At the DFT-PBEsol level, MgLaPd (C2/m, #12) (at p = 2 GPa) shows a theoretical band gap of 0.00 eV.

At the hybrid DFT (HSE06) level, Cs₄RbKSb₂ (P6̄m2) shows a theoretical band gap of 0.65 eV.

At the OFR2 level, La$_4$AgS$_7$ (C2/m, #12) (remark: doubtful: a missing or small moment may come from starting with too little spin, or none) shows a theoretical band gap of 0.00 eV.

At the OFR2 level, Y$_4$PdAu$_2$Zn (R-3m, #166) (uniaxial strain ε = +2% along [11-20]) shows a theoretical band gap of 0.00 eV.

At the DFT (LDA) level, Zn3P2 (R-3c) shows a theoretical band gap of 0.00 eV. In experiments on Zn3P2 (tetragonal, P42/nmc), the band gap is 1.5 eV (direct).

According to vdW-DF-cx, MgHg$_7$S$_4$Se$_4$ (P3m1, #156) (+2.4% isotropic strain within the (11-20) plane) has a theoretical band gap of 0.00 eV.

At the rVV10 level, C$_8$H$_6$N$_2$O$_2$Se$_4$ (P-1, #2) (+0.8% isotropic strain within the (100) plane) shows a theoretical band gap of 0.40 eV.

According to DFT (r2SCAN), Cu6MgGe (P4/mmm) has a theoretical band gap of 0.00 eV.

According to DFT (r2SCAN), Fe$_4$InGaN$_2$ (P-6m2, #187) has a theoretical band gap of 0.00 eV.

According to HSEsol, ZrOS (zirconium oxide sulfide) (P4/nmm, #129) (using the UOS cell parameters) has a theoretical band gap of 1.95 eV.

According to DFT-PBEsol, CaCu$_4$In (F-43m, #216) (+3% isotropic strain within the (110) plane) has a theoretical band gap of 0.00 eV.

According to PBEsol+D3(BJ), C$_{14}$H$_8$CuP$_6$O$_2$ (P-1, #2) (at p = 3 GPa) has a theoretical band gap of 0.00 eV.

At the hybrid DFT (HSE06) level, Ba$_2$SrCaS$_4$ (P-1, #2) shows a theoretical band gap of 3.15 eV.

According to optB88-vdW, Pb$_2$HgS$_2$Cl$_2$ (C2/m, #12) (+3% isotropic strain within the (001) plane) has a theoretical band gap of 2.14 eV.

According to PBEsol+SOC, NpNi2Ge2 (P4/mmm) (+0.5% uniaxial strain along [001]) has a theoretical band gap of 0.00 eV.

According to DFT-PBEsol, MgGa2Te4 (I422) has a theoretical band gap of 0.00 eV.

At the evGW0@r2SCAN level, SrAu2O2 (I41/amd) shows a theoretical band gap of 2.32 eV.

At the hybrid DFT (HSE06) level, Fr$_3$YLu$_2$S$_6$ (C2/m, #12) shows a theoretical band gap of 3.00 eV.

At the HSE12s level, Sc$_8$ZrN$_6$ (R-3, #148) (at p = 4.5 GPa) shows a theoretical band gap of 0.00 eV.

According to r2SCAN+D3(BJ)-ATM, C$_8$H$_{26}$Al$_2$N$_4$ (P-1, #2) (+2% isotropic strain within the (001) plane) has a theoretical band gap of 4.11 eV.

According to WC, ZrTaAg$_8$ (C2/m, #12) has a theoretical band gap of 0.00 eV.

According to PBEsol+D3(BJ), C15H15N3O2 (P-1) (at 3 GPa) has a theoretical band gap of 1.13 eV.

At the HSE12s+SOC level, La$_2$Ru$_2$PbSi (P4mm, #99) shows a theoretical band gap of 0.00 eV.

According to hybrid DFT (HSE06), Ni$_4$PtAl$_3$ (P4/mmm, #123) has a theoretical band gap of 0.00 eV.

At the hybrid DFT (HSE06) level, hcp elemental ruthenium (P6$_3$/mmc, #194) (-0.8% isotropic strain within the (0001) plane) shows a theoretical band gap of 0.00 eV. Measurements on unstrained Ru (P63/mmc) find a band gap of 0 eV (a metal, no gap).

At the HSEsol level, Fe$_{13}$Ge$_3$ (Pm-3m, #221) shows a theoretical band gap of 0.00 eV.

According to MS2, α-quartz germanium(IV) oxide (P3$_1$21, #152) (uniaxial strain ε = -3% along [0001]) has a theoretical band gap of 3.96 eV. Experiment gives unstrained GeO2 (hexagonal, quartz type, P3121) a band gap of 6.6 eV.

According to DFT (LDA), Cs$_4$CdZnPb$_2$ (C2/m, #12) has a theoretical band gap of 0.17 eV.

According to DFT-PBEsol, Sr$_2$TaNO$_3$ (Immm, #71) (at p = 4 GPa) has a theoretical band gap of 0.51 eV.

At the hybrid DFT (HSE06) level, K2CuAuCl6 (I4/mmm) (+1.5% biaxial strain in the (001) plane, other dimensions held) shows a theoretical band gap of 1.31 eV.

According to DFT (LDA), In$_4$GaN$_5$ (I4/m, #87) (uniaxial strain ε = -1.6% along [100]) has a theoretical band gap of 0.27 eV. As measured, Ga0.2In0.8N (alloy, P63mc) has a band gap of 0.98 eV (film, 10 K, photoluminescence).

At the DFT (r2SCAN) level, W6Mo3Cr3C7N5 (P1) (+1% biaxial strain in the (001) plane, other dimensions held) shows a theoretical band gap of 0.00 eV.